Compound & Symmetry & Case & Theory & Remark & Result & measured \\
\hline
PbMgSe2 & P4/mmm & - & MS-B86bl & - & formation energy -0.75 eV/atom & - \\
CdHgZn4Se6 & P3m1 & - & evGW0@r²SCAN & - & calculated Eg^dir 1.228 eV & - \\
Al2GaPAs2 & Imm2 & applied [100]–[001] shear of +4.5% & PET-OMat-S (machine-learned potential) & - & energy difference ΔE with respect to the unstrained lattice 7.819 meV/atom; shear stress σs 2.451 GPa & - \\
C4H6N6O3 & C2/c & under biaxial strain of -2.4% in the (001) plane & rVV10 & doubtful & me* 8.47 m₀ & - \\
NaCl-type SnS & - & - & RPA@r²SCAN & doubtful: it includes the strain energy of another functional's geometry & total-energy difference E − E_Imm2 8.39 meV/atom & - \\
Ti2Sn & P63/mmc & applied [1-100]–[0001] shear of +2.4% & v2-sregTM & doubtful: the average over energy may be far from the value at the Fermi level itself, and can even change the other way & near-Fermi-level density of states (DOS, window half-width ≈ 0.2 eV) 0.563 states/eV per atom & - \\
MoS2 & P-6m2 & - & rev-vdW-DF2 & - & V/N 18.4 Å³ per atom & MoS2 (R3m): volume = 17.61 Å³/atom (diffraction) \\
Ta2CrRu & Fm-3m & - & DFT-LDA & - & formation energy -0.25 eV/atom & - \\
Al3GaO4 & C2 & under biaxial strain of -2% in the (001) plane & r2SCAN meta-GGA & - & calculated Eg^dir 2.761 eV & - \\
LuAlH6 & R-3m & under 4 GPa pressure & r2SCAN meta-GGA & - & V/N 7.6 Å³ per atom & - \\
HfV3O6 & R-3 & - & PET-MAD-S 1.6 (machine-learned potential) & - & V/N 12.1 Å³ per atom & - \\
Pd2Se & P63/mmc & in the Pd2Te lattice & optB88-vdW & - & calculated band gap 0.00 eV & unstrained Pd2Se (phase not stated): band gap = 0 eV (a metal, no gap) \\
rock-salt PbTe & Fm-3m & - & r2SCAN meta-GGA & - & V/N 34.9 Å³ per atom & volume = 33.60 Å³/atom (diffraction) \\
IrPt & I41/amd & - & RPA@r²SCAN & doubtful: it includes the strain energy of another functional's geometry & formation energy 0.05 eV/atom & - \\
MnPdPtO6 & P-31c & (0001)-layered antiferromagnetic order & revPBE0 & - & calculated band gap 3.42 eV & - \\
NaLiZnTe2 & I-4m2 & - & EV93 & doubtful & mh* (harmonic average over directions) 0.556 m₀ & - \\
double perovskite Sr2CuWO6 & - & under biaxial strain of -0.75% in the (100) plane & r2SCAN meta-GGA & - & V/N 12.4 Å³ per atom & unstrained Sr2CuWO6 (I4/m): volume = 12.40 Å³/atom (diffraction) \\
KAlSe2 & I-42d & under 8 GPa pressure & GW (G₀W₀@r²SCAN) & - & calculated Eg^dir 4.496 eV & - \\
BaCoO2 & Cmme & -0.75% biaxial strain in the (010) plane & SevenNet-0 (machine-learned potential) & - & energy difference ΔE with respect to the unstrained lattice 0.993 meV/atom; direction-averaged in-plane stress σip (positive for tension) -1.361 GPa & - \\
NiWP2 & P63/mmc & - & HSE06 hybrid DFT & - & near-Fermi-level density of states (DOS, window half-width ≈ 0.2 eV) 0.185 states/eV per atom; modulus of rigidity (Hill average) 122.0 GPa; isotropic Young's modulus in the Voigt–Reuss–Hill (VRH) scheme 307.1 GPa; second-order elastic constant C11 340.9 GPa; second-order elastic constant C12 128.6 GPa; second-order elastic constant C13 153.5 GPa & - \\
NaAu3HfTe4 & P-43m & under biaxial strain of +2.4% in the (001) plane & TPSS & - & mh* (harmonic average over directions) 0.350 m₀ & - \\
Na2TlPO4 & I-42m & - & SevenNet-l3i5 (machine-learned potential) & - & second-order elastic constant C44 16.32 GPa; ν_VRH 0.344; longitudinal sound velocity vl (polycrystalline) 3.859 km/s; transverse acoustic velocity vT in polycrystalline form 1.881 km/s; Debye temperature derived from elastic moduli 253.4 K & - \\
MnV2B4 & Immm & on the lattice of MnFe2B4 & DFT-LDA & - & net magnetic moment μ 0.15 Bohr magnetons per atom & - \\
W3Pt & Pm-3n & - & vdW-DF-cx & - & near-Fermi-level density of states (DOS, window half-width ≈ 0.2 eV) 0.916 states/eV per atom & - \\
SrCu2SiTe4 & I222 & - & r2SCAN meta-GGA & - & V/N 29.7 Å³ per atom & - \\
RbCuGe2 & P42/mmc & - & rSCAN & - & calculated Eg^dir 0.581 eV & - \\
Ru4Co4Si3Ge & Pm & - & HSE06 hybrid DFT & - & near-Fermi-level density of states (DOS, window half-width ≈ 0.4 eV) 0.303 states/eV per atom; DOS spin polarization near EF 1.53 %; largest local spin magnetic moment μ_spin 2.006 μ_B & - \\
MgGeH6 & R-3 & - & DFT (PBEsol) & - & formation energy 0.16 eV/atom & - \\
Ge6SSe3Te2 & P3m1 & +3% biaxial strain in the (0001) plane & r2SCAN meta-GGA & - & V/N 25.0 Å³ per atom & - \\
Y2Sc2InN5 & C2 & - & DFT (PBEsol) & - & V/N 12.7 Å³ per atom & - \\
TaMoN & P4/nmm & - & BEEF-vdW & - & second-order elastic constant C33 486.3 GPa; second-order elastic constant C44 141.8 GPa; ν_VRH 0.262; longitudinal sound velocity vl (polycrystalline) 6.376 km/s; transverse acoustic velocity vT in polycrystalline form 3.624 km/s; Debye temperature derived from elastic moduli 516.0 K & - \\
Pd2AuTe6 & P-31m & P-31m configuration, 33% heteroatomic pairs & r2SCAN meta-GGA & - & density 8.561 g cm⁻³; average nearest-neighbor distance 2.738 Å; lattice parameter a 7.123 Å; lattice constant c 10.38 Å & - \\